| Formula | Space group | Method | Result | expt. |
|---|---|---|---|---|
| BaAg<sub>10</sub>Zn<sub>2</sub> | #69 | DFT (r2SCAN) | elastic constant (C11) 133 GPa; elastic constant (C12) 56.7 GPa; elastic constant (C13) 56.6 GPa; elastic constant (C22) 111 GPa; elastic constant (C23) 66.5 GPa; elastic constant (C33) 92.3 GPa | - |
| CaFeP | #129 | r2SCAN+rVV10 | permittivity at 633 nm (ε1) 8.8; permittivity at 633 nm (ε2) 15 | - |
| TiFeRhSn | #216 | DFT (r2SCAN) | plasma frequency 2.81 eV; rms Fermi velocity 3.69 ×10⁵ m/s; resistivity times mean free path 23.5 ×10⁻¹⁶ Ω m² | - |
| Ba3Sr2Ca2 | C2/m | DFT (r2SCAN) | plasma frequency 0.91 eV; rms Fermi velocity 1.81 ×10⁵ m/s; resistivity times mean free path 125 ×10⁻¹⁶ Ω m²; lowest plasma frequency 0.67 eV; highest plasma frequency 1.05 eV; resistivity times mean free path along best axis 93.5 ×10⁻¹⁶ Ω m² | - |
| Ra<sub>2</sub>La<sub>2</sub>MnW<sub>2</sub>O<sub>12</sub> | #166 | r2SCAN+U | distance to the next valence band of its spin 0.05 eV | - |
| NaCO2Br | C2/m | DFT (r2SCAN) | electron density of states mass 0.51 m_e; effective density of conduction states at 300 K 9.2e+18 per cm³; distance to the next conduction band 1.02 eV; hole mass 1.8 m_e; hole density of states mass 12 m_e; effective density of valence states at 300 K 1.1e+21 per cm³ | - |
| Zr2Ir2Ga | C2/c | DFT (r2SCAN) | interband ε2 (3 eV) 18; interband ε2 (5 eV) 10 | - |
| CuGa | #12 | DFT (r2SCAN) | formation energy -0.06 eV/atom | - |
| CaLaIrO<sub>6</sub> | #163 | DFT (r2SCAN) | mean Bader charge (Ca) 1.59 e; mean Bader charge (La) 2.26 e; mean Bader charge (Ir) 2.46 e; mean Bader charge (O) -1.05 e | - |
| RbNaSeO4 | P63 | hybrid DFT (HSE06) | calculated band gap 5.76 eV | - |
| ErNiSi<sub>2</sub> | #63 | DFT (r2SCAN) | states at the Fermi level per eV per atom of its element (Er 5d) 0.46; states at the Fermi level per eV per atom of its element (Ni 3d) 0.30; states at the Fermi level per eV per atom of its element (Si 3p) 0.19 | - |
| Tl<sub>3</sub>PbMn<sub>2</sub>Cl<sub>9</sub> | #164 | r2SCAN+U+rVV10 | volume 28.1 Å³/atom | - |
| AgCuHgI<sub>4</sub> | #16 | r2SCAN+rVV10 shifted to the HSE06 gap | refractive index at long wavelengths 2.35; electronic permittivity 5.52; refractive index at 589 nm 2.60; birefringence at long wavelengths 0.093; birefringence at 589 nm 0.199; onset of direct absorption at 1 per μm 1.71 eV | - |
| Ag2AlGeS4 | I-4 | hybrid DFT (HSE06) | sizes of the largest moments within atomic spheres (Ge) 0.16 μB; sizes of the largest moments within atomic spheres (S) 0.11 μB | - |
| Sc<sub>4</sub>CuAg<sub>3</sub> | #123 | DFT (r2SCAN) | wavelength (dip in reflectance) 520 nm; reflectance (dip in reflectance) 31 % | - |
| ordered Mg<sub>0.5</sub>Zn<sub>0.5</sub>Au | #194 | DFT (r2SCAN) | electrons per atom (filled shells, Au 5d) 9.8; band centre from the Fermi level (filled shells, Au 5d) -4.94 eV; electrons per atom (filled shells, Zn 3d) 10; band centre from the Fermi level (filled shells, Zn 3d) -7.58 eV | - |
| SrSbF5 | Pbcm | DFT (r2SCAN) | bulk modulus 44 GPa | - |
| PdPt<sub>4</sub>Au | #123 | DFT (r2SCAN) | mean interband ε2 from 800 to 2500 nm 60 | - |
| Cs<sub>3</sub>FeS<sub>3</sub> | #64 | r2SCAN+rVV10 shifted to the HSE06 gap | onset of direct absorption at 1 per μm 2.87 eV; calculated onset above band gap 0.05 eV; onset of direct absorption at 10 per μm 3.21 eV; direct absorption at 589 nm 0.00 per μm; efficiency of an ideal solar cell 0.5 μm thick by direct absorption 6.2 % | - |
| CeVCl<sub>6</sub> | #12 | hybrid DFT (HSE06) | calculated least direct gap 2.35 eV | - |
| LaCoPdGe<sub>2</sub> | #119 | DFT (r2SCAN) | mean Bader charge (La) 1.56 e; mean Bader charge (Co) -0.02 e; mean Bader charge (Pd) -0.72 e; mean Bader charge (Ge) -0.41 e | - |
| GaF3 | R-3c | DFT (r2SCAN) | bulk modulus 44 GPa | bulk modulus 28 GPa (powder, angle-dispersive X-ray diffraction up to 10 GPa) |
| TiZn<sub>2</sub>Sn | #123 | DFT (r2SCAN) | mean Bader charge (Ti) 1.15 e; mean Bader charge (Zn) -0.29 e; mean Bader charge (Sn) -0.58 e | - |
| Mg<sub>2</sub>PdH<sub>4</sub> | #15 | DFT (r2SCAN) | electrons per atom (filled shells, Pd 4d) 9.5; band centre from the valence band top (filled shells, Pd 4d) -3.34 eV; electrons per atom (filled shells, H 1s) 1.5; band centre from the valence band top (filled shells, H 1s) -4.42 eV | - |